Compound  Symmetry  Case  Theory  Remark  Result  experimental value
ordered In<sub>0.375</sub>Ga<sub>0.625</sub>Se  -  free-standing 2D crystal  GGA-PBEsol  -  valence band maximum below the vacuum level 5.96 eV  -
beta-silicon nitride  P6<sub>3</sub>/m, no. 176  (0001) facet, 4.4 Å thick  HSE06@PBE  -  conduction band minimum below the vacuum level 4.08 eV  Si3N4 (amorphous): electron affinity 2.1 eV
monoclinic tungsten diphosphide  -  (100) facet, 14.8 Å thick  AM05  doubtful: it includes the strain energy of another functional's geometry  surface energy 1.80 J m-2  -
C<sub>2</sub>K<sub>2</sub>Pd  P-3m1, no. 164  -  HSE06@PBE  -  computed direct band gap 2.391 eV  smallest direct gap 2.55 eV (powder, diffuse reflectance)
MnP-type CrP  Pnma  (100) surface, 5.3 Å film  GGA-PBE  doubtful: it includes the strain energy of another functional's geometry  surface energy 2.50 J m-2  -
L10 CoNi  P4/mmm  (110) surface, 8.6 Å film  GGA-PBEsol  -  nearest-neighbor distance averaged over all atoms 2.392 angstrom; height difference between the highest and lowest nuclei in the film 6.795 angstrom; smallest interatomic separation 2.375 angstrom  -
Al<sub>2</sub>InLuO<sub>6</sub>  R3, no. 146  -  GGA-PBEsol  doubtful  direction-averaged hole mass m<sub>h</sub> (harmonic mean) 2.314 m_e  -
Cs<sub>2</sub>SnF<sub>6</sub> (cesium hexafluorostannate)  P-3m1, no. 164  (11-20) facet, 12.6 Å thick  PBE+D3(BJ)  -  conduction band minimum below the vacuum level 2.53 eV  -
Pd<sub>4</sub>Pt  R-3m, no. 166  neutral Pd monovacancy (V<sub>Pd</sub>) (next to 12 Pd), Pd-rich environment, 35 atoms per supercell  GGA-PBEsol  -  E<sub>f</sub> 1.44 eV  -
CoHfNiSi<sub>2</sub>  C2/m, no. 12  Ge substitutional on Si (Ge<sub>Si</sub>) (next to 3 Co, 1 Ni and 1 Si), 1-in-12 replacement  SevenNet-0 (machine-learned potential)  -  substitution energy E<sub>sub</sub> 0.74 eV  -
MoS<sub>3</sub>TeV  Pm, no. 6  free-standing 2D crystal, thickness of 2 layers  r²SCAN  doubtful  electron work function 5.96 eV  -
rock salt lead selenide  Fm-3m, no. 225  (110) facet, 8.8 Å thick  HSE  -  conduction band minimum below the vacuum level 3.37 eV  PbSe (Fm-3m): electron affinity 4.2 eV
Si2CGe  R3m  neutral C vacancy (site 1 of 2), 32-atom cell, from the pure elements  DFT-LDA  doubtful: it includes the strain energy of another functional's geometry  E<sub>f</sub> 0.76 eV  -
AlGa<sub>2</sub>N<sub>3</sub>  P3m1, no. 156  neutral Ga monovacancy (V<sub>Ga</sub>) (site 1 of 2), 24-site supercell  SCAN  -  net spin magnetisation per cell 3 μ_B; largest single-site spin moment (m<sub>max</sub>) 0.281 μ_B  -
WMo3Se4Te4  P3m1  neutral Te vacancy (site 3 of 4), 36-atom cell  rVV10  -  mean radial displacement of the defect's first coordination shell (positive outward) 0.128 angstrom; maximum host-atom displacement 0.241 angstrom  -
ordered HfGe<sub>0.5</sub>Si<sub>0.5</sub>O<sub>4</sub>  I-4, no. 82  In substitutional on Hf (In<sub>Hf</sub>) (site 1 of 2), 1-in-4 replacement  GGA-PBE  -  net spin magnetisation per cell 1 μ_B; largest single-site spin moment (m<sub>max</sub>) 0.060 μ_B  -